Simulation summary

tetragonal GaHf4Zn (space group No. 124), (101) surface, film 4.0 angstroms in thickness by HSE03 → calculated band gap 0.00 eV
rhombohedral BiSc2Se (space group No. 160), (11-20) surface, film 3.9 angstroms in thickness by r²SCAN → E_surf 0.68 J/m²
orthorhombic ytterbium(II) bromide (space group No. 58) by PBEsol → average volume per atom 30.7 Å³ per atom; vs lab value: volume = 33.46 Å³/atom (diffraction)
trigonal NTiV (space group No. 156) by PBEsol+SOC → average DOS within approximately ±0.2 eV of the Fermi level 0.424 states/eV per atom
InGaB2As4 (space group P1), (010) surface, 9.2 Å film by HSE06 → calculated band gap 1.08 eV
monoclinic AgBaI3 (space group No. 12), neutral I vacancy defect (next to 2 Ag), vs. pure elements, 30 atoms/cell by PBEsol → formation enthalpy 3.25 eV
monoclinic Cd2Hg2SSe3 (space group No. 6) by HSE06 → calculated widest DOS gap near the Fermi level E_F 0.646 eV, calculated ε(lowest unoccupied) − ε(highest occupied) 0.646 eV
UBi2O6 (space group P-3m1), (11-20) surface, 3.9 Å film by HSE06 → ionization potential (IP) 6.91 eV
tetragonal CrMn4Nb5 (space group No. 123) by PET-OMat-S (machine-learned potential) → ΔH_f -0.10 eV per atom
tetragonal BLaNRh (space group No. 129), (001) surface, film 7.5 angstroms in thickness by r²SCAN → work function 1.83 eV
monoclinic MoSSe3W (space group No. 11), isolated sheet, 2L by HSE06+D3 → mean NN distance 2.447 angstrom, vertical height h between the lowest and highest atoms 9.826 angstrom, average interlayer spacing 6.498 angstrom
rhombohedral Hf6N7Ti (space group No. 166), O on the N site (site 2 of 4), with 14.3% oxygen by rSCAN → average DOS within approximately ±0.4 eV of the Fermi level 0.332 states/eV per atom
orthorhombic Ag2GeK2S4 (space group No. 70) by optB88-vdW → calculated widest DOS gap near the Fermi level E_F 1.550 eV, calculated ε(lowest unoccupied) − ε(highest occupied) 1.550 eV
tetragonal AlInN4Sc2 (space group No. 99), (110) surface, film 8.9 angstroms in thickness by HISS → ionization potential (IP) 4.64 eV
ZrTi2NiSi4 (space group Pm), Hf substituting for Zr, 1 in 4 by r²SCAN → average DOS within approximately ±0.4 eV of the Fermi level 0.543 states/eV per atom
Zr3Se4Te2, sheet by HISS (remark: doubtful) → calculated widest DOS gap near the Fermi level E_F 0.873 eV, calculated ε(lowest unoccupied) − ε(highest occupied) 0.873 eV
cubic FeMoV6 (space group No. 200), neutral vanadium antisite on the Mo site, periodic cell with 32 atoms by LDA → average DOS within approximately ±0.4 eV of the Fermi level 1.159 states/eV per atom
YNb2Fe2 (space group I4/mmm), neutral Fe vacancy, 25-atom cell, from the pure elements by r2SCAN+rVV10 (remark: doubtful) → formation enthalpy 1.07 eV
Fe4CoPdNi2 (space group I4mm), (100) surface, 9.0 Å film by r²SCAN → E_surf 2.31 J/m²
tetragonal MgNbZn2 (space group No. 123), neutral Zn vacancy defect, vs. pure elements, 32 atoms/cell by r²SCAN → formation enthalpy 1.47 eV
tetragonal Ir3Ru2Zn (space group No. 123), (110) surface, film 3.8 angstroms in thickness by LDA → calculated band gap 0.00 eV
trigonal SSe5Sn2Ta (space group No. 156), Pb on the Sn site (next to 6 Se), substitution level 1/8 by r2SCAN+D3(BJ) → energy of substitution 1.11 eV
trigonal SbTe (space group No. 164), Re on the Sb site (site 2 of 3), substitution level 1/18 by HSE06 (remark: doubtful) → net spin magnetic moment per cell 0.500 μB, largest single-site spin moment (m_max) 0.253 μB
Sc3Zr (space group P-6m2) by LDA → average DOS within approximately ±0.4 eV of the Fermi level 1.653 states/eV per atom